Task: estimate the MACE-MPA-0 (machine-learned potential) result for Mg$_4$ReN$_4$ (magnesium rhenium nitride) [P$\bar{4}$3m] (-1.5% (001) biaxial strain).
Answer: E$_{strain}$ 4.038 meV atom⁻¹ and mean in-plane stress σ$_∥$ (positive = tensile) -3.500 GPa

Task: estimate the PBEsol result for ordered CdS$_{0.25}$Se$_{0.25}$Te$_{0.5}$ [Pm] (-3% (001) biaxial strain).
Answer: lowest optical-branch frequency at the BZ center (negative for an imaginary mode) 12.85 cm-1

Q: What does PBEsol give for In$_2$AlAsSb$_2$ [P3m1] (remark: without LO-TO splitting)?
A: The top zone-centre optical mode is 342 cm-1.

Task: estimate the PBE0 result for Tl4PbTe3 [I4/mcm] (+1.5% biaxial strain in the (001) plane).
Answer: calculated minimum direct band gap 1.257 eV
When unstrained Tl4PbTe3 (tetragonal, I4/mcm) is measured, the band gap is 0.19 eV (single crystal, ellipsometry / UV-vis diffuse reflectance).

Task: estimate the GLLB-SC result for ordered Sc$_{0.75}$In$_{0.25}$N [Cmmm] (-2.4% (001) biaxial strain).
Answer: harmonic mean of the directional hole effective masses 0.584 m0

Task: estimate the PBE result for InNbCGe [R3m] (at the lattice parameters of GaNbCGe).
Answer: electronic DOS in a window of about ±0.2 eV centered on the Fermi energy 0.466 states/eV per atom and mean Fermi velocity ⟨v$_F$⟩ 5.704 10⁵ m/s

Task: estimate the PET-MAD-S 1.6 (machine-learned potential) result for an ultrathin sheet of BiSb$_3$S$_6$ (uniaxial strain ε$_{yy}$ = +2%, y in-plane and ⊥ shortest lattice vector).
Answer: E$_{strain}$ 0.553 meV atom⁻¹ and uniaxial stress (tension positive) 0.206 N/m

Task: estimate the PBE result for FeSi-type OsSi [P213].
Answer: Poisson's ratio (Hill) 0.335

Q: What does r²SCAN+D3(BJ)-ATM give for an ultrathin sheet of GaSe (gallium selenide) (uniaxial strain ε$_{yy}$ = +3%, y in-plane and ⊥ shortest lattice vector)?
A: The calculated VBM–CBM gap is 2.24 eV.

Q: What does r2SCAN give for AgCuCl$_2$ (silver copper chloride) [R$\bar{3}$m]?
A: The average electron effective mass is 0.29 m0.

Task: estimate the r2SCAN result for sylvanite AuAgTe$_4$ (+0.75% strain applied along the [010] axis).
Answer: E$_{strain}$ 0.118 meV atom⁻¹ and uniaxial stress σ (positive in tension) 0.167 GPa

Q: What does MACE-MPA-0+D3(BJ) (machine-learned potential) give for GaAl$_2$N$_3$ (gallium aluminum nitride) [P3m1] (P3m1-type order, 17% pairs of dissimilar atoms)?
A: The E$_f$ is -1.24 eV per atom.

Task: estimate the MACE-MPA-0 (machine-learned potential) result for PbSi$_5$Ge$_6$ [Cm].
Answer: lowest optical-branch frequency at the BZ center (negative for an imaginary mode) 49.59 cm-1

Q: What does PBE give for Co$_2$PtNiSi$_4$ (cobalt platinum nickel silicide) [Pm] (at p = 4.5 GPa)?
A: The electronic DOS in a window of about ±0.2 eV centered on the Fermi energy is 0.310 states/eV per atom.

Task: estimate the PET-MAD-S 1.6 (machine-learned potential) result for Sr$_2$CaF$_6$ (strontium calcium fluoride) [Immm] (+1.2% (001) biaxial strain).
Answer: average volume per atom 15.5 Å3/atom

Q: What does PBE+SOC give for β-quartz germanium dioxide (at p = 6 GPa)?
A: The calculated minimum direct band gap is 3.439 eV.
Experimentally, GeO2 (rutile, P42/mnm) at ambient pressure has a band gap of 4.6 eV (single crystal, spectroscopic ellipsometry).

Task: estimate the PBE+D3(BJ) result for Al4TeSeS2 [P3m1] (P3m1 order with 25% unlike pairs).
Answer: a-axis lattice constant 3.725 angstrom, c-axis lattice parameter 16.16 angstrom, density 3.237 g/cm³ and mean nearest-neighbor separation 2.438 angstrom

Q: What does rSCAN give for BaSi [Cmcm] (+3% biaxial strain in the (001) plane) (remark: doubtful)?
A: The mean Fermi velocity ⟨v$_F$⟩ is 3.337 10⁵ m/s.

Q: What does PBE give for a sheet of NbW2S6 (+2.4% uniaxial strain along a shortest lattice vector, other dimensions held)?
A: The work function Φ is 5.86 eV.

Q: What does PBE give for TiVP (titanium vanadium phosphide) [Pnma]?
A: The maximum spin magnetic moment on a single atom is 0.000 μ_B.

Q: What does PBE+D3(BJ) give for ordered In$_{0.5}$Ga$_{0.5}$S$_{0.25}$Se$_{0.75}$ [P3m1]?
A: The harmonic mean of the directional hole effective masses is 0.350 m0.

Task: estimate the PET-OMAD-S (machine-learned potential) result for BaPbZr$_2$O$_6$ (barium lead zirconium oxide) [I4mm] (+1.6% (001) biaxial strain).
Answer: average volume per atom 14.9 Å3/atom

Q: What does PBE give for MnFeAlSb [P21] (+1.5% uniaxial strain along [001])?
A: The magnetic moment is 0.84 μB per atom.

Q: What does PBEsol give for SrAl$_2$ZrO$_6$ (strontium aluminum zirconium oxide) [I$\bar{4}$2m]?
A: The harmonic mean of the directional hole effective masses is 0.983 m0.

Q: What does PBEsol give for AlIn3N4 [Pm-3m]?
A: The calculated VBM–CBM gap is 0.56 eV.

Task: estimate the MS2 result for Au2GaSb [Pmn21] (on the lattice of Pt2GaSb).
Answer: electronic DOS in a window of about ±0.2 eV centered on the Fermi energy 0.373 states/eV per atom

Q: What does r2SCAN give for In2GaAlO6 [Cm]?
A: The harmonic mean of the directional hole effective masses is 2.829 m0.

Q: What does PBE+D3(BJ) give for BiSbTe$_3$ [R3m] (-3% strain applied along the [11$\bar{2}$0] axis)?
A: The E$_{strain}$ is 5.105 meV atom⁻¹ and the uniaxial stress σ (positive in tension) is -1.609 GPa.

Q: What does PBE+D3(BJ) give for In$_2$Ga$_3$AlSb$_6$ (indium gallium aluminum antimonide) [P3m1]?
A: The lowest optical-branch frequency at the BZ center (negative for an imaginary mode) is 24.50 cm-1.

Q: What does r2SCAN give for SiC (silicon carbide) [I$\bar{4}$m2] (-2% (001) biaxial strain) (remark: doubtful)?
A: The E$_{strain}$ is 6.058 meV atom⁻¹.

Q: What does MACE-MPA-0 (machine-learned potential) give for Ge$_5$Si [P3m1] (+0.75% (11$\bar{2}$0) biaxial strain)?
A: The average volume per atom is 23.0 Å3/atom.

Q: What does r2SCAN give for Ba$_2$ZrSnO$_6$ (barium zirconium tin oxide) [P4/mmm]?
A: The calculated VBM–CBM gap is 3.97 eV.
Measurements on BaZr0.5Sn0.5O3 (alloy, Pm-3m) find a band gap of 4.2 eV (UV-vis diffuse reflectance at room temperature).